Calculated properties

r²SCAN predicts that TiVFe4Ge2 (R-3m) has a compression modulus of 150 GPa.
DD-RSH-CAM with spin-orbit coupling predicts that BaYAlTiO6 (Cm) has a computed DD-RSH-CAM minimum direct gap minus fundamental gap of 0.00 eV.
r²SCAN predicts that ThNi2Si2 (I4/mmm) has a ΔH_f of -0.9 eV per atom.
r²SCAN gives C11b NbSi2 a compression modulus of 180 GPa. When NbSi2 (P6222) is measured, the bulk modulus is 191.5 GPa (single crystal, resonant ultrasound spectroscopy).
HSE06 predicts that InGa3S4 (P21/m) has a computed lowest direct bandgap of 2.41 eV.
vdW-DF3-opt2 predicts that CaN2 (R-3m) has a density of 2.59 g/cm3 and an energy above the lowest-energy combination of other phases of 171 meV/atom.
r²SCAN gives SmReCo (Cmcm) an atomic volume of 18 Å3/atom.
r2SCAN+rVV10 predicts that ZnInOF3 (Amm2) has a modulus of rigidity (G) of 36 GPa and a Young's modulus of 99 GPa.
r2SCAN+rVV10 gives Rb2NaSbSeS3 (Cm) a computed lowest direct bandgap of 2.37 eV.
r2SCAN+rVV10 predicts that the (100) surface of Tl2PdAs4Se8 (P-1) (remark: perhaps lowered by a distortion) has a surface formation energy of 0.2 J/m2.
r²SCAN predicts that Li4Pd (I4/m) has a computed energy gap of 0.0 eV.
PBEsol predicts that D022 TaPt3 (I4/mmm) has a logarithmically averaged phonon energy ħω_log including SOC of 14.3 meV and a λ_ep⟨(ħω)²⟩ including spin–orbit effects of 55 meV².
r²SCAN gives BeSiN2 (P-42c) a net spin moment of 0.0 μB per atom.
r2SCAN+rVV10 predicts that Hg5Se4S (R3m) has an atomic volume of 28 Å3/atom.
HSE06 predicts that GeAs2S (Pmn21) has a computed lowest direct bandgap of 0.95 eV and a computed band gap including spin-orbit coupling of 0.94 eV.
r2SCAN+rVV10 predicts that Li2AgSb (F-43m) has a ΔH_f of -0.5 eV per atom.
Boltzmann equation in PET-MAD, on a structure that the potential relaxed and DFT didn't predicts that CsSrSbO3 (P3) (temperature: 300) has a coherence fraction κ_C/κ_L at 300 K (MLIP, BTE) of 12.79 %, a four-phonon scattering fraction for heat-carrying phonons at 300 K (BTE, MLIP) of 9.7 %, a phonon mean free path at which the normalized cumulative κ_L reaches 0.5 (BTE with an MLFF, T = 300 K) of 24.1 nm, a κ_ph(300 K) along a from Boltzmann transport with a machine-learned force field of 1.74 W/m-K, a BTE-calculated LTC along the b axis at 300 K using a machine-learning force field (MLFF) of 1.74 W/m-K and a c-axis lattice thermal conductivity at 300 K from the Boltzmann transport equation with a machine-learned potential of 0.68 W/m-K.
r2SCAN+rVV10 predicts that a (11-20) slab of In3Al2BiSb4 (R3m) has a surface formation energy of 0.6 J/m2.
HSE06 gives Ba4GeAs4 (P-43n) a computed energy gap of 1.5 eV.
r2SCAN+U predicts that NaAlCr4O8 (F-43m) has a density of 4.40 g/cm3 and an energy above the lowest-energy combination of other phases of 50 meV/atom.
r²SCAN predicts that Y2Zr2O7 (Ama2) has a static relative permittivity of 26.
r2SCAN+rVV10 gives PbSeO3 (R3m) a ΔH_f of -1.1 eV per atom. In the lab, PbSeO3 (monoclinic, P21/m) shows a formation enthalpy of -537.6 kJ/mol, or -1.114 eV/atom (298 K).
Boltzmann equation in r2SCAN, with Sn's mass set to 28 gives ZrSnO4 (Cmmm) (temperature: 300, mass of: Sn, mass: 28.0) a relative coherence contribution to the lattice thermal conductivity at 300 K (BTE, r2SCAN, one element's mass changed) of 0.98 %, a r2SCAN BTE 4ph share of heat-carrying phonon scattering at T = 300 K with mass substitution on one element of 4.4 %, a phonon mean free path at 50% cumulative lattice thermal conductivity at 300 K (BTE, r2SCAN, one element's mass changed) of 47.1 nm, a lattice thermal conductivity along the a axis at 300 K from the Boltzmann transport equation in r2SCAN with the atomic mass of one element changed of 22.81 W/m-K, a κ_L along b at 300 K (r2SCAN, phonon BTE, modified mass for one element) of 25.88 W/m-K and a κ_L along c at 300 K (r2SCAN BTE, mass of one atomic species changed) of 45.76 W/m-K.
r2SCAN+rVV10 predicts that ZnBe2Te3 (Cmc21) has a compression modulus of 58 GPa.
a learned potential, Reuss's bound at 300 K, on a structure that the potential relaxed and DFT didn't gives Cu4Cd2Zn (R-3) a MLFF Reuss bound on the bulk modulus at T = 300 K of 95.8 GPa.
r²SCAN gives Ti3Ni20P6 (R3m) a modulus of rigidity (G) of 54 GPa and a Young's modulus of 149 GPa.
r²SCAN gives HfN (P63/mmc) an atomic volume of 12 Å3/atom. As measured, HfN (Fm-3m) has a volume of 11.53 Å³/atom (diffraction).
r²SCAN predicts that scheelite LiLuF4 has a modulus of rigidity (G) of 36 GPa and a Young's modulus of 95 GPa.
r²SCAN predicts that Hf4TaNbAl2 (Amm2) has a density of 11.22 g/cm3, an energy above the lowest-energy combination of other phases of 47 meV/atom, an atomisation energy per atom of 6.10 eV per atom and a total density of states (TDOS) at E_F of 0.63 per eV per atom.
G0W0 with spin-orbit coupling predicts that chalcopyrite MgSiAs2 has a computed energy gap of 2.1 eV. As measured, it has an optical gap of 1.83 eV (at an unstated temperature).
r²SCAN gives Hf2CN (Fd-3m) a net spin moment of 0.0 μB per atom.
r²SCAN predicts that a (10-2) slab of ZnPbP8 (P21/m) has a surface formation energy of 0.5 J/m2.